With RPA@PBEsol, we obtain for MoPt2-type Pt2W (remark: doubtful: it includes the strain energy of another functional's geometry) an E_f of -0.4 eV/atom.
With HSE06 hybrid DFT, we obtain for cubic ordered Sn0.375Si0.625 in P-43m a V/N of 25 Å³/atom.
With GFN1-xTB (tight binding), we obtain for tetragonal MgPb4TeSe4 in I4/m a Voigt–Reuss–Hill shear modulus of 38.37 GPa, a modulus of elasticity (Hill average) of 98.67 GPa, a C11 of 194.2 GPa, a C12 of 42.79 GPa, a C13 of -3.57 GPa and a C33 of 231.6 GPa.
Calculations on orthorhombic In2ScGaN4 in Cmmm with HSE06 hybrid DFT yield a V/N of 11 Å³/atom.
Measurements on OsO4 (C2) at ambient pressure find a volume of 16.43 Å³/atom (diffraction). Calculations on tetragonal osmium tetroxide in I-42m (8 GPa) with PET-OMat-S+D3(BJ) (machine-learned potential) yield a V/N of 13 Å³/atom.
With PBEsol+DMFT, we obtain for orthorhombic GaTiSi in Cmcm (uniaxially strained by -0.8% along [010]) a calculated band gap of 0.0 eV.
Calculations on rhombohedral NbCu3SeTe3 in R3m with PBEsol+U yield an electron effective mass m* of 0.95 m₀.
With PET-OMat-S (machine-learned potential), we obtain for SnGe in Pmma (at 6 GPa) a V/N of 27 Å³/atom.